Formula; Symmetry; observed; Functional; Atomic volume [A^3/atom]
Rb2LiInF6; Fm-3m; -; PET-OMat-S (machine-learned potential); 15.7
tetragonal Ti4IrZn; P4/mmm; -; r2SCAN+SOC; 15.7
monoclinic ordered In0.5Ga0.5As0.75P0.25; C2; -; SCAN+rVV10; 24.5
trigonal SbTeI (antimony telluroiodide); P3m1; SbTeI (C2/m): volume = 34.63 Å³/atom (diffraction); r2SCAN+D3(BJ); 36.4